When Cd4Se2STe (Pmm2, no. 25) (-1.5% uniaxial strain along [100]) is calculated with r2SCAN+D3(BJ), the harmonic average of the effective mass of holes over crystal directions is 0.487 m_0.
We ran DFT (PBEsol) on NaTlSb2S4 (C2/m, no. 12) (remark: doubtful: the gap is so narrow that the bands may be inverted) and found that its harmonic average of the effective mass of holes over crystal directions is 0.274 m_0.
When CdMnTe2 (Cm, no. 8) (+0.75% shear strain between [100] and [010]) is calculated with HSEsol, the computed band gap is 2.2 eV. Experiment gives unstrained CdMnTe2 (alloy, F-43m) a band gap of 2.1 eV (293 K, optical absorption edge).
When SnO2 (P4_2/nmc, no. 137) is calculated with DFT-LDA, the conduction-band effective mass is 0.15 m_0. Experiment gives SnO2 (P42/mnm) an electron mass of 0.3 m_e (density-of-states).
We ran PW91 on YCd2 (P6/mmm, no. 191) (+1.5% biaxial strain in the (11-20) plane) and found that its computed band gap is 0.0 eV.
We ran DFT-LDA on CuAlO2 (P4/mmm, no. 123) and found that its heat of formation is -1.5 eV per atom.
When ZnSe (F-43m, no. 216) (on the lattice of ZnS) is calculated with CHGNet 0.3.0 (machine-learned potential) (remark: without LO-TO splitting), the highest phonon wavenumber at q = 0 (without LO–TO splitting) is 224 cm^-1. In experiments on unstrained ZnSe (zinc blende, F-43m), the highest zone-centre phonon is 205 cm⁻¹ (powder, 300 K, Raman scattering).
When wurtzite BP is calculated with DFT (PBE), the crystallographic density Dx is 2.954 g cm⁻³, the mean nearest-neighbour (NN) spacing is 1.963 Å, the lattice parameter along the a axis is 3.198 Å, the c is 5.303 Å and the P-site bond length averaged over the 4 nearest neighbours is 1.969 Å. In the lab, BP (cubic, F-43m) shows a density of 2.97 g/cm³.
When KCuH2O2 (Pm, no. 6) is calculated with DFT (PBEsol), the conduction-band effective mass is 0.62 m_0.
We ran r2SCAN meta-GGA on CaNi2B2O6 (I-42m, no. 121) and found that its magnetic moment is 0.0 μ_B/atom.
When CdMgCl4 (C2/m, no. 12) is calculated with BLYP+D3, the volume is 24 Å^3/atom.
When CSi7 (Amm2, no. 38) is calculated with DFT (PBE), the density of states within about 0.2 eV of the Fermi energy is 0.085 states/eV per atom.
We ran MACE-MPA-0 (machine-learned potential) on SrCaRu2O6 (Amm2, no. 38) (+1.6% uniaxial strain along [001]) and found that its volume is 12 Å^3/atom.
We ran r2SCAN meta-GGA on Hf3N2O3 (Cmcm, no. 63) (-0.75% uniaxial strain along [100]) and found that its computed band gap is 3.8 eV.
We ran SevenNet-l3i5 (machine-learned potential) on Nb6CoCu (Pm-3) (-0.8% uniaxial strain along [001]) and found that its strain energy per atom is 0.575 meV per atom and its uniaxial stress σ (positive in tension) is -1.389 GPa.
When CaMgF4 (Cmmm, no. 65) (+1.2% uniaxial strain along [100]) is calculated with DFT (PBEsol), the volume is 13 Å^3/atom.
When SnGeSi4N8 (Pm) is calculated with PET-OMat-S (machine-learned potential), the Debye temperature from elastic constants is 633.8 K.
When an isolated sheet of HgZnBr4 is calculated with PBE+D3(BJ), the conduction band minimum below the vacuum level is 4.8 eV.
We ran DFT (PBEsol) on Li2TaNbO6 (R-3, no. 148) (+0.75% uniaxial strain along [0001]) and found that its computed band gap is 2.7 eV.
When HfGeO4 (Cmmm) is calculated with GW (G0W0@LDA), the computed band gap is 3.3 eV.
We ran r2SCAN meta-GGA on LiCl (P6_3mc, no. 186) and found that its volume is 21 Å^3/atom. When LiCl (Fm-3m) is measured, the volume is 17.00 Å³/atom (diffraction).
When a sheet of Ge2SbAlS5 (+0.8% biaxial strain in its plane) is calculated with RPBE, the computed band gap is 0.7 eV.
We ran PET-OMat-S (machine-learned potential) on Co2Ni2Pd (R-3m, no. 166) and found that its lowest optical-branch frequency at the BZ center (negative for an imaginary mode) is 74.94 cm^-1.
We ran RPBE on Li2CoMn3O8 (R-3m, no. 166) and found that its largest single-site spin moment (m_max) is 2.538 Bohr magnetons.
When MnFePtNi (Pmmm, no. 47) (+3% uniaxial strain along [001]) is calculated with MACE-MPA-0 (machine-learned potential), the strain energy per atom is 4.287 meV per atom and the uniaxial stress σ (positive in tension) is 3.778 GPa.
We ran DFT (PBE) on GeSi5N8 (I-4) (+1% biaxial strain in the (110) plane) and found that its conduction-band effective mass is 0.66 m_0.
When MgMnS2 (P-4m2) is calculated with DFT-LDA, the volume is 21 Å^3/atom.
When CoPd3Ni2 (C2/m, no. 12) (-3% uniaxial strain along [001]) is calculated with DFT-LDA, the density of states within about 0.2 eV of the Fermi energy is 1.302 states/eV per atom, the spin polarization near the Fermi level is -69.53 %, the largest single-site spin moment (m_max) is 1.849 Bohr magnetons, the strain energy per atom is 9.445 meV per atom and the uniaxial stress σ (positive in tension) is -7.989 GPa.
We ran DFT (PBE) on cubic WO3 (remark: doubtful) and found that its conduction-band effective mass is 0.24 m_0. When WO3 (P21/c) is measured, the electron mass is 0.9 m_e (298 K, approximate value).
When ZrTiO4 (P4/nbm, no. 125) is calculated with DFT (PBE), the volume is 11 Å^3/atom.
We ran PET-MAD-S 1.6+D3(BJ) (machine-learned potential) on NaHS (P2_1/m, no. 11) (+1.8% shear strain between [001] and [010]) and found that its lowest optical-branch frequency at the BZ center (negative for an imaginary mode) is 79.95 cm^-1.
When YGaAlN3 (Cc) is calculated with PW91 (remark: doubtful: it includes the strain energy of another functional's geometry), the energy relative to the Cm ordering with 57% unlike pairs is -2.683 meV per atom.